Simulation summary

vanadium diselenide (P-3m1, no. 164), +2.25% biaxial strain parallel to (0001), zero out-of-plane strain
functional: DFT-LDA
calculated band-gap energy: 0.00 eV

HfZrS4 (P-3m1), +3% biaxial strain in the (0001) plane
functional: DFT-LDA
calculated band-gap energy: 0.72 eV

ordered Si0.25Ge0.75 (P3m1, no. 156), (0001) in-plane biaxial strain of +3%
functional: B3LYP
remark: doubtful: the step to a band edge, which was taken from another method's bands, may not hold here
calculated band-gap energy: 0.18 eV

SrMnF4 (I4/mcm, no. 140), in the unit cell of CaMnF4
functional: PBEsol+U
calculated band-gap energy: 3.66 eV

KInClBr (P4mm, no. 99)
functional: HSE06@PBE
calculated band-gap energy: 3.29 eV

W3MoS8 (P-6m2)
functional: HSE03
calculated band-gap energy: 1.22 eV
experimental value: Mo0.25W0.75S2 (alloy, P63/mmc): band gap = 2.27 eV (1 layer, 300 K, scanning tunnelling spectroscopy)

CoCuSi2 (Pmn21, no. 31)
functional: revTPSS
calculated band-gap energy: 0.00 eV

ordered Ge1.5SnSi0.5N4 (Pm, no. 6), uniaxial strain ∥ [100]: +3%, transverse dimensions constant
functional: HSE06@PBE
calculated band-gap energy: 2.49 eV

NbV3C4 (Pm-3m, no. 221)
functional: DFT (PBE)
calculated band-gap energy: 0.00 eV

SnSi9 (Imm2)
functional: PBE0@PBE
remark: doubtful: the step to a band edge, which was taken from another method's bands, may not hold here
calculated band-gap energy: 1.34 eV

nickel(II) chloride (P-3m1, no. 164)
functional: HSEsol
calculated band-gap energy: 3.85 eV
experimental value: NiCl2 (R-3m): band gap = 4.7 eV (single crystal, 100 K, photoconductivity)

rock-salt bismuth monoselenide, pressurized to 1 GPa
functional: DFT (PBEsol)
calculated band-gap energy: 0.00 eV

Mo4S3Te5 (Pm)
functional: PBE0
calculated band-gap energy: 1.74 eV

molybdenum sulfide selenide (P-6m2, no. 187)
functional: DFT (PBE)
calculated band-gap energy: 0.42 eV
experimental value: MoSeS (P3m1): band gap = 1.96 eV (film, 1 layer, 13 K, scanning tunnelling spectroscopy)

InGaSSe (P3m1), +4.5% biaxial strain in the (0001) plane
functional: HSE06@PBE
remark: doubtful: a single step from semilocal orbitals may not be sound here
calculated band-gap energy: 0.22 eV

barium orthoplumbate (Pbam, no. 55)
functional: PBE0@PBE
calculated band-gap energy: 3.24 eV
experimental value: Ba2PbO4 (tetragonal, I4/mmm): band gap = 1.7 eV (powder)